DFT results

According to DFT-r2SCAN, Mn$_{3}$Al$_{5}$N$_{8}$ in P3m1, No. 156 has a mean atomic volume of 10.8 Å^3/atom.
According to r2SCAN with the gap of G0W0@r2SCAN, with independent particles, AgSi2As3 in Cmc21 (gap: G0W0, wavelength: 365, period: 100, width: 30, height: 150) has a film n at 365 nm of 3.86 and an extinction coefficient k of the film at 365 nm of 2.10.
At the r2SCAN+U level, KCuO2 in Cmcm shows a theoretical smallest direct gap of 1.92 eV.
According to DFT-r2SCAN, Sc$_{2}$TaN$_{3}$ in C2/m, No. 12 has a modulus of rigidity (G) of 181 GPa and an E-modulus of 440 GPa.
At the optB86b-vdW level, SrPb$_{2}$ in P$\bar{3}$m1, No. 164 shows a ρ of 8.06 g/cc and a Fermi-level density of states of 0.085 per eV per atom.
According to DFT-HSE06, ZnBe$_{2}$S$_{3}$ in Imm2, No. 44 has a net spin moment of 0.00 μ_B/atom.
According to DFT-r2SCAN, SrPbMgMoO6 in I-4 has a mean atomic volume of 12.4 Å^3/atom.
According to r2SCAN+rVV10, CsKHgGe in Pbcm, No. 57 has a ρ of 5.13 g/cc, an energy relative to competing phases of 35 meV per atom and a cohesive energy of 1.88 eV per atom.
At the DFT-r2SCAN level, the TiTaB$_{2}$ (114) surface in I4$_{1}$md, No. 109 shows a surface energy γ of 3.35 J m-2.
At the DFT (LDA) level, the (21-30) surface of BaNiO3 in P63cm (no spin) (remark: may be polar) shows a surface energy γ of 0.92 J m-2.
According to r2SCAN0, CaIrO3-type Al$_{2}$O$_{3}$ in Cmcm, No. 63 has a theoretical smallest direct gap of 8.18 eV, a ρ of 4.23 g/cc and an energy relative to competing phases of 302 meV per atom. When Al2O3 (R-3c) is measured, the band gap is 9.57 eV (at an unstated temperature, by vacuum ultraviolet spectroscopy) and the density is 3.9 g/cm³ (Dupont fibre).
At the GW (G0W0@r2SCAN) level, MgP$_{2}$ in Pna2$_{1}$, No. 33 shows a theoretical electronic band gap of 2.30 eV.
According to DFT-r2SCAN, Ti$_{8}$CN$_{7}$ in Fm$\bar{3}$m, No. 225 has a modulus of rigidity (G) of 205 GPa and an E-modulus of 498 GPa.
According to DFT-r2SCAN, Pd$_{3}$BH in R3c, No. 161 has a net spin moment of 0.00 μ_B/atom.
According to DFT-PBEsol, half-Heusler MgCuSb has a net spin moment of 0.00 μ_B/atom.
According to DFT-r2SCAN, orthorhombic-I ZrO2 in Pbca has a ρ of 5.77 g/cc, an energy relative to competing phases of 9 meV per atom and a cohesive energy of 7.52 eV per atom. As measured, ZrO2 (P21/c) has a cohesive energy of 7.59 eV per atom (atomization enthalpy at 298 K, from measured heats, thermochemical cycle). As measured, ZrO2 (phase not stated) has a density of 5.76 g/cm³.
At the DFT-r2SCAN level, VSi$_{2}$ in Ccce, No. 68 shows a modulus of rigidity (G) of 152 GPa and an E-modulus of 360 GPa. Measurements on VSi2 (P6222) find a shear modulus of 147.9 GPa (single crystal, Hill average of measured single-crystal elastic constants) and a Young's modulus of 342.6 GPa (single crystal, Hill average of measured single-crystal elastic constants).
At the DFT-r2SCAN level, filled skutterudite BaFe$_{4}$P$_{12}$ shows a net transport spin polarization along the majority-spin direction of 6 %, a lowest plasma frequency ω$_{p}$ along any direction of 1.36 eV, a highest Drude plasma frequency along any direction of 1.36 eV, a ρλ of 60.1 10⁻¹⁶ Ω m², a (ρλ)_min (best transport axis) of 60.1 10⁻¹⁶ Ω m² and a resistivity times electron mean free path along the axis where the product is largest of 60.1 10⁻¹⁶ Ω m².
According to r2SCAN+rVV10, TlSe-type TlInS$_{2}$ has a formation energy per atom of -0.68 eV per atom.
At the r2SCAN+rVV10 level, ZnBe$_{3}$Se$_{4}$ in I$\bar{4}$2m, No. 121 shows a compression modulus of 78 GPa.
According to DFT-r2SCAN, the LiLuSiO$_{4}$ (110) surface in Pnma, No. 62 has a surface energy γ of 1.12 J m-2.
According to r2SCAN+rVV10, InSbTe3 in R3m has a modulus of rigidity (G) of 6 GPa and an E-modulus of 16 GPa.
According to DFT-r2SCAN, Gd3Si3B in Imm2 has a compression modulus of 99 GPa.
At the G0W0@r2SCAN level, HfTi$_{3}$N in Pmn2$_{1}$, No. 31 shows an excited-electron lifetime at 2 eV from one-shot GW of 3.7 fs, a λ$_{IMFP}$ of electrons at an energy of 2 eV (G0W0) of 0.6 nm, a λ$_{IMFP}$ of electrons at an energy of 5 eV (G0W0) of 0.2 nm, an inelastic lifetime τ of 2 eV holes in the G0W0 approximation of 2.4 fs and an inelastic mean free path (IMFP) of 2 eV holes from G₀W₀ of 0.5 nm.